Computed values

## Si₃CGe₂ (space group #156)
MACE-MPA-0 (machine-learned potential) results
V/N: 17.8 Å3/atom

## HfTi₃Si₂Ge₂ (space group #6)
DFT-PBEsol results
V/N: 15.7 Å3/atom

## ZrGeO₄ (space group #125)
rigid-ion Morse (force field) results
V/N: 10.4 Å3/atom
experimental value: ZrGeO4 (I41/a): volume = 10.41 Å³/atom (diffraction)

## ScGaN₂ (space group #166)
DFT-PBEsol results
V/N: 10.3 Å3/atom

## orthorhombic Cu₂GeSe₃ (space group #44)
SevenNet-l3i5 (machine-learned potential) results
V/N: 22.3 Å3/atom
experimental value: Cu2GeSe3 (Cc): volume = 21.48 Å³/atom (293 K, diffraction)

## boron subarsenide (B₆As)
PET-OMAD-S (machine-learned potential) results
V/N: 9.2 Å3/atom

## TaNbP₂ (space group #44), uniaxial strain ε = +4.5% along [010]
DFT (LDA) results
V/N: 15.5 Å3/atom

## ZrMoCu6 (space group Pmm2)
EAM (force field) results
V/N: 13.3 Å3/atom

## Hf3NbC2N2 (space group Cm)
DFT-PBE results
V/N: 11.8 Å3/atom

## S (space group #152), +0.8% biaxial strain parallel to (112̄0)
PET-OMat-S+D3(BJ) (machine-learned potential) results
V/N: 23.3 Å3/atom
experimental value: unstrained S (Fddd): volume = 25.78 Å³/atom (diffraction)

## TaMo₇ (space group #12), under 4 GPa pressure
EAM (force field) results
V/N: 15.6 Å3/atom

## HfZrO4 (space group P-4m2)
DFT-PBEsol results
V/N: 11.0 Å3/atom

## SnGe6SeTe6 (space group Cm)
DFT-PBE results
V/N: 28.2 Å3/atom

## AlB₃N₄ (space group #12), under 6 GPa pressure
GFN1-xTB (tight binding) results
V/N: 9.1 Å3/atom

## NaGdS₂ (space group #166)
DFT (LDA) results
V/N: 21.7 Å3/atom
experimental value: volume = 23.11 Å³/atom (304 K, diffraction)

## ZrHf₃Si₄ (space group #25), under 6 GPa pressure
MACE-MPA-0 (machine-learned potential) results
V/N: 17.0 Å3/atom

## GdRu₄Ga₈ (space group #139), +3% biaxial strain parallel to (001)
DFT-PBEsol results
V/N: 15.9 Å3/atom

## W₃TaS₈ (space group #187)
PBE+D3(BJ) results
V/N: 17.7 Å3/atom

## Sr₂HfZrO₆ (space group #87)
MACE-MPA-0 (machine-learned potential) results
V/N: 14.2 Å3/atom

## Mn (space group #225), under 8 GPa pressure
PET-OMAD-S (machine-learned potential) results
V/N: 10.1 Å3/atom
experimental value: Mn (I-43m) at ambient pressure: volume = 12.20 Å³/atom (diffraction)

## Pb₅C₃Ge₂ (space group #156)
DFT-r2SCAN results
V/N: 23.9 Å3/atom

## Au2BiScO4 (space group P-3m1), -0.75% biaxial strain in the (0001) plane
DFT-r2SCAN results
V/N: 15.8 Å3/atom

## Cd8S7Se (space group P3m1), +4.5% uniaxial strain along [1-100]
PET-OMAD-S (machine-learned potential) results
V/N: 25.4 Å3/atom

## Ti₂CrN₃ (space group #164)
MACE-MPA-0 (machine-learned potential) results
V/N: 9.1 Å3/atom